First-principles data

Within HSE06 hybrid DFT, the (11-20) surface of KIBr2 (R-3m) (7.9 Å film) is found to have a computed smallest direct gap of 2.947 eV. Within rVV10, a two-dimensional crystal of Bi4ScSbTe9 (Cm) (2L) (remark: doubtful) is found to have an electron affinity of 4.88 eV. Within r2SCAN meta-GGA, Pt4Ag2Se5S (Cm) (remark: doubtful: the gap is so narrow that the bands may be inverted) is found to have a hole mass (harmonic mean over directions) of 0.916 m_e. Fe4Ir4Mn4Al3Ga (P-43m) was studied in r2SCAN meta-GGA, where its bulk modulus equals 150 GPa. Within PBEsol+SOC, a (100)-oriented surface of tetragonal CoRh2Sb (3.9-Å-thick slab) (remark: doubtful: it includes the strain energy of another functional's geometry) is found to have a surface energy of 1.86 J/m². Within TASK, iron at the aluminum position in α-Al2O3 (R-3c) (site fraction 1/16) is found to have a net spin moment of the cell of 5.002 μB and a largest spin moment on one atom of 4.239 μB. Zn4Se5O3 (P-43m) was studied in DFT-LDA, where its energy of formation equals -0.01 eV per atom. Within PBEsol+D3(BJ), a (11-20)-oriented surface of indium gallium aluminum arsenide (InGaAlAs3) (P3m1) (10.3-Å-thick slab) is found to have an ionization potential of 4.99 eV. A (110)-oriented surface of Nb-Mo compound Nb4Mo (I4/m) (20.6-Å-thick slab) was studied in HSE12, where its computed band gap equals 0.00 eV. Within r2SCAN+SOC, Ba4Se2IBr (P2/m) is found to have a density of states within about 0.4 eV of the Fermi level of 0.447 states/eV per atom. Within PBEsol+SOC, PrAsO4 (I41/a) is found to have a net moment of 0.33 μB per atom. Within MGGAC, titanium at the gallium position in cubic GaAs (site fraction 1/16) is found to have a net spin moment of the cell of 1 μB and a largest spin moment on one atom of 0.864 μB. Titanium at the zirconium position in zirconium tin selenide (ZrSnSe4) (Pmn21) (site fraction 1/4) was studied in MACE-MPA-0 (machine-learned potential) (remark: doubtful: it includes the strain energy of another functional's geometry), where its substitution energy equals 0.67 eV. Silicon at the phosphorus position in barium magnesium phosphide (BaMg2P2) (I4/mmm) (site fraction 1/18) was studied in WC (remark: doubtful: it includes the strain energy of another functional's geometry), where its substitution energy equals 2.30 eV. A (100)-oriented surface of ordered ZrIn0.5Al0.5 (I-4m2) (8.3-Å-thick slab) was studied in PET-OMat-S (machine-learned potential), where its surface energy equals 1.43 J/m². Within r2SCAN meta-GGA, a neutral missing magnesium atom (12-fold site) in Mg-Zr-Rh compound Mg2ZrRh (P4mm) (supercell of 32 atoms) is found to have a density of states within about 0.4 eV of the Fermi level of 0.633 states/eV per atom. Within DFT-LDA, cobalt at the nickel position (14-fold site) in nickel boride (Ni3B) (Cmcm) (site fraction 1/18) is found to have a density of states within about 0.4 eV of the Fermi level of 0.939 states/eV per atom, a net spin moment of the cell of 0.000 μB and a largest spin moment on one atom of 0.000 μB. Arsenic at the tin position (4-fold site) in La-Rh-Ga-Sn compound La2Rh4GaSn3 (C222) (site fraction 1/9) was studied in r2SCAN meta-GGA, where its substitution energy equals -0.95 eV. Within DFT (PBEsol), a (110)-oriented surface of half-Heusler PtDySb (4.6-Å-thick slab) is found to have a surface energy of 1.09 J/m². Within DFT (PBEsol), titanium tantalum germanide (Ti2TaGe2) (P4/mbm) is found to have a density of states within about 0.2 eV of the Fermi level of 0.448 states/eV per atom, a shear modulus (Hill average) of 103.9 GPa, a Young's modulus (Hill average) of 257.7 GPa, an elastic constant C11 of 325.6 GPa, an elastic constant C12 of 112.8 GPa and an elastic constant C13 of 101.4 GPa. The (001) surface of ScZnIn2 (Cmcm) (5.0 Å film) was studied in HSE06 hybrid DFT (remark: doubtful: it includes the strain energy of another functional's geometry), where its surface energy equals 0.72 J/m². Within DFT (PBEsol), a (101)-oriented surface of Nb-Rh compound Nb2Rh (I4/mcm) (8.0-Å-thick slab) is found to have a density of states within about 0.2 eV of the Fermi level of 1.211 states/eV per atom. Palladium at the copper position in wurtzite-stannite Cu2MgSiSe4 (site fraction 1/8) was studied in RS-DDH, where its computed gap between filled and empty levels equals 1.056 eV, its net spin moment of the cell equals 1 μB and its largest spin moment on one atom equals 0.497 μB. Bismuth at the palladium position in Pd-In compound Pd3In (Pm-3m) (site fraction 1/24) was studied in r2SCAN+SOC (remark: doubtful: it includes the strain energy of another functional's geometry), where its substitution energy equals 0.10 eV. Ba3Mg3CuAu2 (P-62m) was studied in PET-OMAD-S (machine-learned potential), where its shear modulus (Hill average) equals 7.93 GPa, its Young's modulus (Hill average) equals 21.94 GPa, its elastic constant C11 equals 33.22 GPa, its elastic constant C12 equals 26.90 GPa, its elastic constant C13 equals 31.29 GPa and its elastic constant C33 equals 49.31 GPa. Zirconium at the niobium position (site 1 of 5) in Nb-Zn-Sn compound Nb14ZnSn (P4/mmm) (site fraction 1/28) was studied in r2SCAN meta-GGA, where its substitution energy equals 0.67 eV. A two-dimensional crystal of tin zinc oxide (Sn2ZnO3) (Pmmn) (number of layers: 1) was studied in rVV10, where its electron affinity equals 2.73 eV. Within DFT (PBEsol), CaIr2Zn4 (I4/mmm) is found to have an energy of formation of -0.28 eV per atom. Hf substituting for Ca (site 2 of 3) in Sr3Ca5 (Cmmm) (1 in 20) was studied in PET-OMat-S (machine-learned potential), where its substitution energy equals 2.28 eV. ZnCd2MgS3Te (Pm) was studied in DFT (PBEsol), where its energy of formation equals -0.77 eV per atom. A (001) surface slab of Cu-Sn compound CuSn2 (thickness ≈ 12 Å, Al substituted for the outermost Sn) was studied in HSE12, where its computed band gap equals 0.00 eV. As measured, undoped TaYN2O (alloy, Pnma) has a band gap of 2.1 eV (diffuse reflectance). Within DD-RSH-CAM+SOC, scandium at the yttrium position (next to 6 N and 2 O) in TaYN2O (Pmc21) (site fraction 1/8) is found to have a computed widest gap near the Fermi level of 2.740 eV and a computed gap between filled and empty levels of 2.740 eV.